Simulation summary

Q: What does GFN1-xTB (tight binding) give for willemite-II silicon nitride (I-43d, #220) (biaxial ε<sub>∥</sub> = +1.5%, (001) plane)?
A: The average volume per atom is 10.6 Å3/atom.
In the lab, unstrained Si3N4 (P63/m) shows a volume of 10.39 Å³/atom (150 K, diffraction).

Task: estimate the SevenNet-l3i5 (machine-learned potential) result for Fe<sub>2</sub>Pt<sub>3</sub>Co<sub>7</sub> (C2/m, #12).
Answer: average volume per atom 12.2 Å3/atom

Q: What does PET-OMat-S (machine-learned potential) give for Sr<sub>2</sub>N<sub>2</sub>S (C2/c, #15)?
A: The average volume per atom is 21.0 Å3/atom.

Q: What does GGA-PBEsol give for Sc2Ru4GaZn (P4/mmm)?
A: The average volume per atom is 14.5 Å3/atom.

Task: estimate the GGA-PBEsol result for LiY<sub>2</sub>Cu<sub>2</sub> (P4/mbm, #127).
Answer: average volume per atom 20.6 Å3/atom

Task: estimate the GGA-PBEsol result for KLi<sub>2</sub>Ag<sub>3</sub>O<sub>6</sub> (C2/m, #12).
Answer: average volume per atom 13.2 Å3/atom

Task: estimate the r²SCAN+rVV10 result for krypton (Fm-3m, #225) (under 4 GPa pressure).
Answer: average volume per atom 31.8 Å3/atom

Task: estimate the HSE result for Be<sub>2</sub>Zn<sub>3</sub>S<sub>3</sub>Te<sub>2</sub> (R3m, #160).
Answer: average volume per atom 21.1 Å3/atom